First-principles data

- BeZnGe2Bi4 (space group I-4): HISS volume 29.2 Å³/atom
- CuAgCdGeS2Te2 (space group C2), same cell size and shape as CuAgCdSiS2Te2: PET-OMat-S (machine-learned potential) (remark: without LO-TO splitting) top optical phonon 311 cm-1
- Ta2VRh (space group P4/mmm): rSCAN volume 15.7 Å³/atom
- ScInSb2S6 (space group R3m), biaxial ε∥ = +3%, (0001) plane: rVV10 volume 24.6 Å³/atom
- Al2InP3 (space group P6322), -3.6% biaxial strain in the (10-10) plane, other dimensions held: PET-OMAD-S (machine-learned potential) energy relative to the unstrained cell 34.29 meV/atom, mean in-plane stress, positive in tension -9.463 GPa
- scheelite-type ScVO4 (space group I41/a), +1.5% biaxial strain in the (001) plane: DFT-PBEsol (remark: without LO-TO splitting) top optical phonon 808 cm-1; vs measured: unstrained ScVO4 (I41/a): highest zone-centre phonon 826.1 cm⁻¹ (powder, Raman)
- Ag2CdGeSe3Te (space group Cm): DFT-r2SCAN energy of formation -0.32 eV/atom
- Zn5SSe4 (space group I-4): DFT-PBEsol hole mass (harmonic mean over directions) 0.246 m_e, shear modulus (Hill average) 29.96 GPa, Young's modulus (Hill average) 78.31 GPa, elastic constant C11 100.6 GPa, elastic constant C12 47.05 GPa